Simulation summary

At the GW (G0W0@PBEsol) level, alpha-quartz SiO<sub>2</sub> (+3% uniaxial deformation along [0001]) shows a calculated energy gap of 8.6 eV. Measurements on unstrained SiO2 (quartz, P3121) find a band gap of 9.0 eV (approximate).
According to HSE06@PBE, Ag<sub>2</sub>CO<sub>3</sub> (P6<sub>3</sub>/mmc, No. 194) has a calculated energy gap of 2.3 eV. In experiments on Ag2CO3 (monoclinic, P21/m), the band gap is 2.5 eV.
According to DFT-r2SCAN, zinc-blende Sn<sub>0.5</sub>Ge<sub>0.5</sub> (pressure: 6 GPa) (remark: doubtful: so small a gap may close between the k-points) has a calculated energy gap of 0.1 eV.
At the DFT (LDA) level, MgSn<sub>5</sub>O<sub>6</sub> (Pm, No. 6) (pressure: 7.5 GPa) shows a calculated energy gap of 0.4 eV.
At the GW (G0W0@PBE) level, Li<sub>2</sub>P<sub>3</sub> (C2/m, No. 12) shows a calculated energy gap of 1.5 eV.
According to WC, LuAlO3 (I4/mcm) has a calculated energy gap of 4.0 eV.
At the revPBE level, a sheet of Ti4S4Te3Se shows a calculated energy gap of 0.0 eV.
According to DFT-PBEsol, AlB2-type ScZn<sub>2</sub> (pressure: 3 GPa) has a calculated energy gap of 0.0 eV.
At the PW91 level, HfNbN<sub>2</sub> (Pmmn, No. 59) shows a calculated energy gap of 0.0 eV.
According to PW91, Ca3LaTaAl3O12 (Amm2) has a calculated energy gap of 0.0 eV.
At the HSE06@PBE level, ordered In<sub>0.5</sub>Ga<sub>1.5</sub>O<sub>3</sub> (Cm, No. 8) (+1% equibiaxial strain in (010)) shows a calculated energy gap of 3.2 eV. Measurements on In0.5Ga1.5O3 (alloy, monoclinic beta-Ga2O3 type (dominant), C2/m) find a band gap of 4.55 eV (film).
At the r²SCAN+D3(BJ) level, ordered GaSe<sub>0.25</sub>S<sub>0.75</sub> (P3m1, No. 156) shows a calculated energy gap of 1.7 eV.
At the LAK level, W<sub>3</sub>Pt (Pm-3m, No. 221) shows a calculated energy gap of 0.0 eV.
According to DFT-PBEsol, ordered Mg<sub>0.5</sub>Zn<sub>0.5</sub>S<sub>0.75</sub>Se<sub>0.25</sub> (P3m1, No. 156) (+1.6% equibiaxial strain in (0001)) has a calculated energy gap of 1.8 eV.
According to DFT-PBE, an atomically thin sheet of TiSnSe<sub>4</sub> (+1.6% in-plane biaxial strain) has a calculated energy gap of 0.0 eV.
At the DFT-PBEsol level, K<sub>3</sub>ClI<sub>2</sub> (P-3m1, No. 164) (-1.2% equibiaxial strain in (11-20)) shows a calculated energy gap of 3.8 eV.
According to PBE0@PBE, GeBi4Te7 (P-3m1) has a calculated energy gap of 1.1 eV. When it is measured, the band gap is 0.22 eV (0 K, intrinsic conductivity against temperature).
According to HSEsol, Ba2SrSn3O9 (P4/mmm) has a calculated energy gap of 2.0 eV.
According to HSE03, an atomically thin sheet of AsSbSe<sub>2</sub>Te has a calculated energy gap of 0.8 eV.
At the r²SCANh level, ordered Sn<sub>0.2</sub>Si<sub>0.3</sub>Ge<sub>0.5</sub> (R3m, No. 160) (remark: doubtful: the step to a band edge, which was taken from another method's bands, may not hold here) shows a calculated energy gap of 0.3 eV.
According to DFT-PBEsol, CoPt<sub>4</sub>Al<sub>7</sub> (P2/m, No. 10) (pressure: 4 GPa) has a calculated energy gap of 0.0 eV.
According to DFT-r2SCAN, Ba<sub>3</sub>HfTi<sub>2</sub>O<sub>9</sub> (Amm2, No. 38) has a calculated energy gap of 3.0 eV.
According to LAK, Sc<sub>2</sub>YGa<sub>2</sub>N<sub>5</sub> (R3m, No. 160) has a calculated energy gap of 1.4 eV.
According to DFT-r2SCAN, HfC (Fm-3m, No. 225) (using the TiC cell parameters) has a calculated energy gap of 0.0 eV.